First-principles data

compound & space group & system & theory & remark & result & lab value \\
\hline
Ba3LaO4 & Pmn21 & (010) surface, 7.6 Å film & DFT (PBEsol) & - & density of states within about 0.2 eV of the Fermi level 0.317 states/eV per atom & - \\
BaIrIn$_4$ & Pmma & - & DFT (PBEsol) & - & volume 24.7 Å³ per atom & volume 25.03 Å³/atom (273 K, diffraction) \\
monoclinic LaVO$_4$ & - & In$_{\mathrm{V}}$ defect, 1 in 4 & DSH & - & computed widest gap near the Fermi level 4.645 eV; computed gap between filled and empty levels 4.645 eV; net spin moment of the cell 2 μB; largest spin moment on one atom 0.951 μB & undoped LaVO4 (monoclinic monazite, P21/c): band gap 3.5 eV (powder) \\
Rh$_2$Au$_3$Zn$_4$ & P$\bar{3}$m1 & (10$\bar{1}$0) facet, 11.1 Å film & r2SCAN meta-GGA & - & surface energy 1.54 J/m² & - \\
Sc$_6$RuTe$_2$ & P31m & P$_{\mathrm{Te}}$ defect, 1 in 6 & PET-OMat-S (machine-learned potential) & - & substitution energy -0.41 eV & - \\
Y3Zn2Ga4 & C2/m & Hf substituting for Y (site 2 of 2), 1 in 9 & DFT (PBEsol) & - & density of states within about 0.4 eV of the Fermi level 0.479 states/eV per atom & - \\
MgPb4Se5 & C2/m & (010) surface, 8.4 Å film & MACE-MPA-0 (machine-learned potential) & - & surface energy 0.20 J/m² & - \\
Ag$_{10}$In$_3$SnSb$_2$ & Pm & In$_{\mathrm{Ag}}^{0}$ defect (site 3 of 10), 32-atom cell, from the pure elements & SOGGA & doubtful: it includes the strain energy of another functional's geometry & formation energy 0.11 eV & - \\
Pt$_3$Ni$_2$Al & Cmmm & - & PET-OMat-S (machine-learned potential) & - & bulk modulus 204 GPa & - \\
RbNaSe & P4/nmm & (100) facet, 9.6 Å film & r2SCAN meta-GGA & - & ionization energy 3.68 eV & - \\
Pd$_2$AgSn & Fm$\bar{3}$m & (110) facet, 6.8 Å film & DFT (PBEsol) & - & surface energy 1.15 J/m² & - \\
FePd$_3$ & I4/mmm & V$_{\mathrm{Pd}}^{0}$ defect (site 3 of 3), 32-atom cell & DFT (PBEsol) & - & density of states within about 0.4 eV of the Fermi level 0.872 states/eV per atom; spin polarisation near the Fermi level -38.19 %; net spin moment of the cell 33.15 μB; largest spin moment on one atom 3.325 μB & - \\
stannite Cu$_2$HgSiTe$_4$ & I$\bar{4}$2m & Pb$_{\mathrm{Hg}}$ defect, 1 in 4 & HSE06 hybrid DFT & doubtful & net spin moment of the cell 0.241 μB; largest spin moment on one atom 0.033 μB & - \\
B2 NiMn & Pm$\bar{3}$m & Co$_{\mathrm{Ni}}$ defect, 1 in 16 & DFT (PBEsol) & - & lattice constant a 2.868 Å; mean distance from the doped site to its 8 nearest neighbours 2.476 Å; change in volume per atom -0.158 % & - \\
CdZn4S3Te2 & Imm2 & (010) surface, 6.1 Å film & DFT (PBEsol) & - & surface energy 0.41 J/m² & - \\
SrRu$_2$Ge$_2$ & I4/mmm & - & r2SCAN meta-GGA & - & density of states within about 0.4 eV of the Fermi level 0.451 states/eV per atom & - \\